compound & space group & case & theory & result & experiment \\
\hline
B20 PtAl & - & +2.4% uniaxial strain parallel to [111] & LDA & density of states within about 0.2 eV of the Fermi level 0.213 states/eV per atom & - \\
Ca2AgCd & P4/mmm & - & HSEsol & density of states within about 0.2 eV of the Fermi level 0.604 states/eV per atom & - \\
calcium nickel silicide (CaNi2Si) & R-3m & - & MS1 & density of states within about 0.2 eV of the Fermi level 0.550 states/eV per atom; mean Fermi velocity 5.515 10⁵ m/s & - \\
Zr-Ta-Ga compound ZrTaGa & Imma & - & HSE06 & density of states within about 0.2 eV of the Fermi level 0.630 states/eV per atom & - \\
WMoSi & Pmmn & - & optB88-vdW & density of states within about 0.2 eV of the Fermi level 0.495 states/eV per atom & - \\
Ag4SrP2 & R-3m & - & HSE06 & density of states within about 0.2 eV of the Fermi level 0.030 states/eV per atom; shear modulus (Hill average) 26.47 GPa; Young's modulus (Hill average) 70.35 GPa; elastic constant C11 128.0 GPa; elastic constant C12 63.33 GPa; elastic constant C13 36.63 GPa & - \\
Hf4SnPN2 & P-6m2 & - & HSE06 & density of states within about 0.2 eV of the Fermi level 0.236 states/eV per atom; shear modulus (Hill average) 103.5 GPa; Young's modulus (Hill average) 260.0 GPa; elastic constant C11 290.3 GPa; elastic constant C12 114.5 GPa; elastic constant C13 118.5 GPa & - \\
Mg3CuGa2Al3 & P-62m & - & PBEsol & density of states within about 0.2 eV of the Fermi level 0.301 states/eV per atom & - \\
Zr3MoAu2 & P4/mmm & on the lattice of Zr3MoRh2 & r2SCAN & density of states within about 0.2 eV of the Fermi level 0.833 states/eV per atom; Drude plasma energy (mean over directions) 4.597 eV; Drude plasma energy (in the basal plane) 4.682 eV; Drude plasma energy (along c) 4.421 eV; resistivity times mean free path, ρλ (mean over directions) 10.70 10⁻¹⁶ Ω m²; resistivity times mean free path, ρλ (in the basal plane) 10.26 10⁻¹⁶ Ω m² & - \\
Fe-Pt compound FePt5 & Cmmm & - & r2SCAN & density of states within about 0.2 eV of the Fermi level 0.733 states/eV per atom; spin polarisation near the Fermi level -14.45 %; largest spin moment on one atom 3.569 μB & - \\
La-Mg-Ga compound La4Mg3Ga & R-3m & - & PBEsol & density of states within about 0.2 eV of the Fermi level 1.002 states/eV per atom; shear modulus (Hill average) 22.95 GPa; Young's modulus (Hill average) 57.92 GPa; elastic constant C11 82.56 GPa; elastic constant C12 25.06 GPa; elastic constant C13 14.40 GPa & - \\
palladium platinum boride (PdPtB2) & I-4m2 & at a pressure of 4.5 GPa & PBEsol & density of states within about 0.2 eV of the Fermi level 0.145 states/eV per atom & - \\
L12 Mn3Ge & - & +1% (001) biaxial strain & HSEsol & density of states within about 0.2 eV of the Fermi level 0.599 states/eV per atom; spin polarisation near the Fermi level -57.38 %; largest spin moment on one atom 4.282 μB & unstrained Mn3Ge (Pm-3m): ordered moment = 0.87 μB (powder, for Mn, saturation magnetisation per Mn) \\
TiWC2 & R3m & - & PBEsol & density of states within about 0.2 eV of the Fermi level 0.066 states/eV per atom; shear modulus (Hill average) 233.5 GPa; Young's modulus (Hill average) 566.7 GPa; elastic constant C11 619.8 GPa; elastic constant C12 166.2 GPa; elastic constant C13 175.3 GPa & - \\
La-Cd compound LaCd2 & Fd-3m & - & r2SCAN+SOC & density of states within about 0.2 eV of the Fermi level 0.590 states/eV per atom & - \\
TlGaPBi & Cc & - & PBEsol & density of states within about 0.2 eV of the Fermi level 0.055 states/eV per atom & - \\